{"formula": "InSb3Te6", "case": "substitutional arsenic impurity at the tellurium site (AsTe) (site 5 of 6) in a sheet, 1 out of 12", "xc": "LDA", "remark": "doubtful", "electron work function [eV]": 5.10}
{"formula": "Si4GeC3", "sg": "P-43m", "case": "neutral carbon vacancy defect (VC), 32-atom cell, chemical potentials of the pure elements", "xc": "PET-OMAD-S (machine-learned potential)", "energy of formation [eV]": -0.71}
{"formula": "Hf5ZrC3N3", "sg": "Cm", "xc": "LDA", "N(E) within ~0.4 eV of EF [states/eV per atom]": 0.269, "enthalpy of mixing ΔH_mix from the C2/m end members Zr2CN and Hf2CN [meV/atom]": 0.085}
{"formula": "2H-TaS2", "sg": "P63/mmc", "xc": "optB88-vdW", "remark": "doubtful: it includes the strain energy of another functional's geometry", "formation enthalpy [eV atom⁻¹]": -1.28, "observed": "formation enthalpy = -354 kJ/mol (powder, Kubaschewski's thermochemical tables)"}
{"formula": "Al2Ga2Te2SeS", "sg": "P3m1", "xc": "PET-OMAD-S+D3(BJ) (machine-learned potential)", "elastic constant C44 [GPa]": 11.02, "ω_max(Γ) of the simulation cell [1/cm]": 411.0, "enthalpy of mixing ΔH_mix from the P3m1 end members Ga4Te2SeS and Al4Te2SeS [meV/atom]": 29.85, "polycrystalline Poisson's ratio ν (Hill average)": 0.274}
{"formula": "MoSi3C4", "sg": "P3m1", "xc": "PBEsol", "remark": "doubtful: the average over energy may be far from the value at the Fermi level itself, and can even change the other way", "N(E) within ~0.4 eV of EF [states/eV per atom]": 0.311}
{"formula": "BiSbSe2Te", "sg": "C2/m", "xc": "PBE+D3(BJ)", "mean atomic volume [A^3/atom]": 28.9}
{"formula": "ZB InAs", "case": "substitutional zinc impurity at the indium site (ZnIn), 1 out of 16", "xc": "PBEsol", "remark": "doubtful", "ΔE_sub [eV]": 0.46}
{"formula": "Zn-Ag compound ZnAg3", "sg": "P6_3/mmc", "case": "(0001) slab, 4.6 Å slab", "xc": "PBEsol", "remark": "doubtful", "electron work function [eV]": 4.47}
{"formula": "Zr2CSn MAX phase", "xc": "LDA", "remark": "doubtful: it includes the strain energy of another functional's geometry", "formation enthalpy [eV atom⁻¹]": -0.87}
{"formula": "SnGeSeTe(11-20)", "sg": "R3m", "case": "8.3 Å slab", "xc": "LDA", "calculated VBM–CBM gap [eV]": 0.65}
{"formula": "InGaPAs", "sg": "R3m", "xc": "r2SCAN", "remark": "doubtful: it includes the strain energy of another functional's geometry", "formation enthalpy [eV atom⁻¹]": -0.41}